Calculated properties

SSeSn, two-dimensional crystal, on the lattice of MoSSe; DFT-PBEsol; density of states within about 0.2 eV of the Fermi level: 0.621 states/eV per atom
Heusler Fe₂SnTi; DFT (LDA) (remark: without LO-TO splitting); highest zone-center phonon frequency: 277 cm-1
Zr2SiPb [Pmn21], -3% uniaxial strain along [010]; DFT-PBEsol; lattice constant a: 4.018 Å; lattice constant b: 7.182 Å; lattice constant c: 5.678 Å; density: 8.468 g/cm³; mean distance to the nearest neighbour: 2.749 Å; shortest distance from Si to its first shell of neighbours: 2.709 Å
zinc-blende CdS [F-43m]; HSE06@PBE; computed band gap: 1.9 eV; vs lab value: band gap 2.4 eV (sphalerite)
GeO₈Si₂Sn [Pm], -2.25% biaxial strain in the (100) plane; DFT-PBEsol; volume: 9 Å³/atom
BiO₂Y₂ [I4/mmm], +1.5% biaxial strain in the (001) plane; DFT-PBEsol; strain normal to the (001) plane: -0.972 %
C₂HfSi [P6₃mc], +1.5% biaxial strain in the (10-10) plane, other dimensions held; DFT-PBEsol (remark: without LO-TO splitting); highest zone-center phonon frequency: 809 cm-1
Cu₂HgO₄Sn [I4̄2m]; DFT-PBE (remark: doubtful: it includes the strain energy of another functional's geometry); formation energy: -0.6 eV/atom
ClCs₃I₃Rb [R3̄m], +2% biaxial strain in the (10-10) plane; DFT-PBEsol; energy relative to the unstrained cell: 2.519 meV/atom; mean in-plane stress, positive in tension: 0.465 GPa
Fe₃InRh₄ [Pmmm]; MACE-MPA-0 (machine-learned potential); volume: 15 Å³/atom
Ba₃LaPb₂ [Immm]; DFT-PBEsol; formation energy: -0.5 eV/atom
CoAg4 [P-1]; DFT-PBEsol; lattice constant a: 3.948 Å; lattice constant b: 4.850 Å; lattice constant c: 4.852 Å; density: 10.50 g/cm³; mean distance to the nearest neighbour: 2.765 Å
CaHf₂O₆Sr [P4mm]; DFT-PBEsol; volume: 14 Å³/atom
Al₃InN₄ [Pm], on the lattice of GaAl3N4; GLLB-SC; computed band gap: 4.0 eV
Li3Bi [Fm-3m], on the lattice of Li3Zn; DFT-PBE (remark: without LO-TO splitting); highest zone-center phonon frequency: 368 cm-1
AgPtSn₂ [P3̄m1]; DFT-r2SCAN; density of states within about 0.2 eV of the Fermi level: 0.381 states/eV per atom; mean Fermi velocity: 8.875 10⁵ m/s
GeSb₂Te₄, two-dimensional crystal; DFT-PBEsol (remark: doubtful); ionization energy: 5.1 eV
Cl₆InLiRb₂ [P4/mmm]; DFT-PBE (remark: doubtful: it includes the strain energy of another functional's geometry); formation energy: -1.6 eV/atom
YInN2 [P4/nmm], +0.75% biaxial strain in the (001) plane; MACE-MPA-0+D3(BJ) (machine-learned potential); volume: 14 Å³/atom
TaWO4 [P-6m2], +1.5% biaxial strain in the (0001) plane; rVV10; strain normal to the (0001) plane: -0.823 %
BaCaO₆V₂ [P4/mmm]; SevenNet-0 (machine-learned potential); bulk modulus: 146 GPa
Al₃Cu₂Ni [P3̄m1]; DFT-PBE (remark: without LO-TO splitting); highest zone-center phonon frequency: 320 cm-1
GeSiO4 [C2], +0.75% biaxial strain in the (001) plane; HSE06@PBE; computed band gap: 5.8 eV
LuAlO3 [Imma], +4.5% shear strain between [100] and [010]; DFT-r2SCAN; mean electron effective mass: 0.76 m_e
Co2MnGe [Fm-3m]; DFT-PBEsol; formation energy: -0.3 eV/atom; vs lab value: formation enthalpy -126.4 kJ/mol (powder, 298 K, high-temperature direct synthesis calorimetry)
N₈TeWZn₆ [Pm], +1.2% uniaxial strain along [001]; HSE06@PBE; computed smallest direct gap: 2.649 eV
CSi [P6₃/mmc]; LAK; density of states within about 0.2 eV of the Fermi level: 0.062 states/eV per atom
LuMg₆Sc [P6̄m2]; DFT-r2SCAN; computed band gap: 0.0 eV
C₂SiSn [P4̄m2], +1.6% biaxial strain in the (001) plane; DFT-PBE; static dielectric constant: 13
Au₃Sn [Fm3̄m]; DFT-PBEsol; lowest optical phonon at the zone centre (negative if imaginary): 79.61 cm⁻¹
SSe₂TeZr₂, two-dimensional crystal, +2% biaxial strain in its plane; DFT-PBEsol; work function: 5.1 eV
SnMoS2Se2 [P-6m2], +3% biaxial strain in the (0001) plane, other dimensions held; rev-vdW-DF2; mean distance to the nearest neighbour: 2.615 Å; shortest distance from Sn to its first shell of neighbours: 2.625 Å; longest distance from Sn to its first shell of neighbours: 2.625 Å